Calculated properties

NbWTe4 (Pmn2_1), nanosheet, 1 layer
functional: SevenNet-0 (machine-learned potential)
remark: doubtful: it includes the strain energy of another functional's geometry
E_f: -0.3 eV atom⁻¹

TiO2(B) (C2/m), (110) surface, 3.6 Å film
functional: r2SCAN
IP: 7.8 eV
measured: TiO2 (P42/mnm): ionisation energy = 7.67 eV (single crystal, (110) face, UPS work function plus XPS valence-band edge)

vanadium diselenide (VSe2), Nb-on-vanadium substitution (Nb(V)) in a sheet, under +1.5% of biaxial strain in its plane, 25% Nb
functional: PBEsol
remark: not the ground state
out-of-plane distance between the outermost atoms: 3.232 angstrom
average bond length at the dopant site (6 nearest neighbors): 2.555 angstrom
change in the in-plane area per atom: 0.000 %

tetragonal LiH2N, C-on-N substitution (CN), 12.5% C
functional: PBEsol
remark: doubtful: two programs disagree under PBEsol
maximum site-projected spin moment: 0.394 Bohr magnetons

MoCo (P4/mmm), (101) facet, 12.8 Å film
functional: PBEsol
density of states within about 0.2 eV of the Fermi energy: 0.975 states/eV per atom

GeSiN2O (Cm), neutral vacant Si site (VSi), 30-atom cell, from the pure elements
functional: PBEsol
remark: doubtful: it includes the strain energy of another functional's geometry
defect formation energy: 12.5 eV

Mo3S5Se (Cm)
functional: GFN1-xTB (tight binding)
remark: doubtful: it relaxed to a cell whose proportions differ from the given one's by over 8%
computed widest gap in the density of states around E_F: 1.053 eV
computed energy gap between occupied and unoccupied states: 1.053 eV

MgSc2GeO6 (P2_1/c), (010) facet, 10.6 Å film
functional: HSE06
computed band gap E_g: 4.6 eV

Ta2NbWMo2 (Cmm2)
functional: PET-OMat-S (machine-learned potential)
lowest Γ-point phonon frequency excluding acoustic modes (imaginary reported as negative): 49.84 1/cm

2H-Si0.5Ge0.5, (10-10) facet, 13.5 Å film, hydrogen-capped
functional: PBE
IP: 4.3 eV

In2AlP2Sb (Imm2)
functional: PBEsol
lowest Γ-point phonon frequency excluding acoustic modes (imaginary reported as negative): 48.85 1/cm

In5Ga3Te2Se2S4 (P3m1)
functional: PET-OMAD-S+D3(BJ) (machine-learned potential)
second-order elastic constant C44: 15.71 GPa
highest Gamma-point phonon wavenumber of the calculated cell: 288.8 1/cm